According to PBEsol, ordered Mg0.5Cd0.5GeP2 (I-4, #82) ((001)-plane biaxial strain: +2.4%) has a cell volume per atom of 22.3 Å³/atom. At the HSE03 level, a sheet of TaInPBr (on the lattice of TaInPI) shows a theoretical band gap of 0.00 eV. According to revPBE, SnSrTi2O6 (Fm-3m, #225) (remark: doubtful: it includes the strain energy of another functional's geometry) has a heat of formation of -2.46 eV atom⁻¹. At the PBEsol level, Ga3SbN4 (P-43m, #215) (remark: doubtful: the cell is unstable against strain in DFT) shows a single-crystal elastic constant C11 of 201.0 GPa, a single-crystal elastic constant C12 of 118.8 GPa and a single-crystal elastic constant C44 of -78.21 GPa. According to PET-OMAD-S (machine-learned potential), TaSiC2 (P3m1, #156) ((0001)-plane biaxial strain: -0.5%) has a cell volume per atom of 12.1 Å³/atom. According to AM05, BaTaO3 (Pm-3m, #221) has a cell volume per atom of 13.5 Å³/atom. According to PBEsol, TiMo3N4 (P-6m2, #187) (+1.6% axial strain in the [11-20] direction) has a near-Fermi-level density of states (DOS, window half-width ≈ 0.2 eV) of 0.452 states/eV per atom, a strain-induced change in total energy of 3.818 meV/atom and a stress along the uniaxial loading direction (positive for tension) of 7.854 GPa. At the LDA level, Ba3FeN3 (P6_3/m, #176) ((0001)-plane biaxial strain: -4.5%) shows a net magnetization of 0.00 Bohr magnetons per atom. According to PBEsol, B6O (R-3m) (+0.8% uniaxial strain along [1-100]) has a wavenumber of the lowest-lying optical phonon at the Brillouin zone centre (negative if imaginary) of 370.1 cm^-1, an average ε∞ of 5.829 and a zero-frequency electronic refractive index (directional average) of 2.414. At the rev-vdW-DF2 level, a two-dimensional (2D) nanosheet of SnZrS2Te2 (biaxially strained in plane by +0.75%) shows a near-Fermi-level density of states (DOS, window half-width ≈ 0.2 eV) of 0.294 states/eV per atom, a strain-induced change in total energy of 1.053 meV/atom and an average in-plane stress σ2D (+ tensile, − compressive) of 0.488 N/m. At the r2SCAN level, Sc2In2Al3N7 (R3m, #160) ((0001)-plane biaxial strain: -1%) shows a cell volume per atom of 10.3 Å³/atom. At the PBE level, HoOs2Sn2 (I4/mmm, #139) shows a net magnetization of 0.71 Bohr magnetons per atom. At the PBEsol level, CaH2 (Fm-3m, #225) shows a cell volume per atom of 12.9 Å³/atom. In experiments on CaH2 (Pnma), the volume is 12.23 Å³/atom (293 K, diffraction). According to PET-MAD-S 1.6 (machine-learned potential), Be3NF3 (Pm-3m, #221) has a cell volume per atom of 6.8 Å³/atom. According to EAM (force field), NiPtAg6Cu8 (Pm, #6) ((010)-plane biaxial strain: +1.2%) has a strain-induced change in total energy of 2.202 meV/atom and an average in-plane normal stress (+ tensile, − compressive) of 2.066 GPa. At the LDA level, Ge4SnC3 (P3m1, #156) shows a heat of formation of 0.71 eV atom⁻¹. According to PBEsol, Mg10TlAs (Amm2) has a cell volume per atom of 22.0 Å³/atom. At the SCAN level, MgLu2O4 (I4/mmm, #139) shows a theoretical minimum vertical band gap of 3.949 eV. At the PBEsol level, Sn2SiGe3 (Imm2, #44) shows a first-shell Ge bond distance (max.) of 2.624 Å. According to PBE, AgInTe2 (P-4m2, #115) (at 1 GPa) has a wavenumber of the lowest-lying optical phonon at the Brillouin zone centre (negative if imaginary) of 29.17 cm^-1. At the PBEsol level, SrCaVO4 (I4mm, #107) (-0.8% axial strain in the [001] direction) shows a theoretical band gap of 0.00 eV. At the PBEsol level, TiSi (Cmmm) shows a cell volume per atom of 14.1 Å³/atom. At the PBEsol level, ZrO2 (P4_2/nmc, #137) (-0.8% axial strain in the [100] direction) (remark: without LO-TO splitting) shows a maximum zone-center phonon frequency (no LO-TO splitting) of 643 cm^-1. As measured, unstrained ZrO2 (tetragonal, P42/nmc) has a highest zone-centre phonon of 648 cm⁻¹ (powder, Raman spectroscopy). According to PBEsol, Zr2N (P42/mnm) has a D_calc of 6.914 g/cm3, a mean nearest-neighbour (NN) spacing of 2.249 Å, a lattice parameter a of 5.368 Å, a lattice constant c of 3.275 Å and a mean bond length between the Zr site and its 3 nearest neighbours of 2.251 Å.